Calculated properties

Formula; Space group; System; Method; Remark; Result; measured
Ir2 Mo1 O10 W1; Cm, #8; -; PBEsol; -; "density of electronic states g(E) within roughly 0.4 eV on either side of the Fermi level 0.304 states/eV per atom; mixing enthalpy with respect to Amm2 IrMoO5 and Amm2 IrWO5 -0.732 meV atom⁻¹"; -
Na2BaMgPNO8; P3; -; PBE+D3; doubtful: it includes the strain energy of another functional's geometry; E_f -2.1 eV per atom; -
Al6 Co2 Rh1 Ru3; P2/m, #10; -; MACE-MPA-0 (machine-learned potential); -; "Hill shear modulus 119.1 GPa; Young's modulus (Voigt–Reuss–Hill average) 295.0 GPa; ν (Hill average) 0.239; longitudinal wave velocity of the polycrystalline aggregate 6.893 km s⁻¹; transverse acoustic velocity v_T in polycrystalline form 4.038 km s⁻¹; Debye temperature Θ_D from the average sound velocity 566.9 K"; -
GaNbO4; C2/m; (110) surface, 7.2 Å film; PBE; -; theoretical smallest direct gap 3.602 eV; -
(110) CsCl-type cesium iodide surface; -; 9.6 Å thick layer; PBE; doubtful: it includes the strain energy of another functional's geometry; E_surf 0.1 J m-2; -
(11-20) Bh CoPt surface; P-6m2, #187; 9.4 Å thick layer; PBE; -; E_vac − E_F 4.5 eV; -
Cl1 N1 Pt2; P-4m2, #115; S_Cl, site fraction 1/8; PBEsol; -; "lattice parameter along the a axis 3.049 Å; c-axis lattice parameter 6.422 Å; average bond length at the dopant site (4 nearest neighbors) 2.343 Å; lattice volume change on a per-atom basis -0.552 %"; -
calcium disilicide; -; (11-20)-oriented film, ~12 Å thick, outermost Ca replaced by La; PBEsol; -; E_vac − E_F 3.8 eV; -
Au2 S4 W1; P-42m, #111; -; MACE-MPA-0+D3(BJ) (machine-learned potential); -; lowest zone-center optical phonon frequency (negative if imaginary) 24.70 cm-1; -
SnGe; Pmma; In substituting for Sn, 25% In; vdW-DF-cx; -; density of electronic states g(E) within roughly 0.4 eV on either side of the Fermi level 0.175 states/eV per atom; -
(10-10) 4H-germanium surface; -; d_slab = 6.9 Å, hydrogen termination; PBEsol; -; CBM depth below vacuum 3.6 eV; -
(010) nickel monosilicide surface; Pmmn, #59; 13.1 Å thick layer; r²SCAN; -; E_vac − E_F 4.9 eV; NiSi (Pnma): work function 4.84 eV
tetragonal SrTiO3; I4/mcm; (100) surface, 5.5 Å film; PBEsol; -; theoretical smallest direct gap 3.178 eV; bulk SrTiO3 (perovskite, I4/mcm): band gap 3.26 eV (single crystal, 3 K, optical absorption)
C3 Hf5 N2; C2/m, #12; S_C (site 1 of 2), site fraction 1/9; MACE-MPA-0 (machine-learned potential); -; substitutional energy -0.1 eV; -
copper; -; -; PBEsol; doubtful: the k-mesh, or the interpolation on it, may be too coarse; density of electronic states g(E) within roughly 0.4 eV on either side of the Fermi level 0.295 states/eV per atom; -
GeSiO4; P21/c; -; PBE0@PBE; -; theoretical smallest direct gap 5.594 eV; -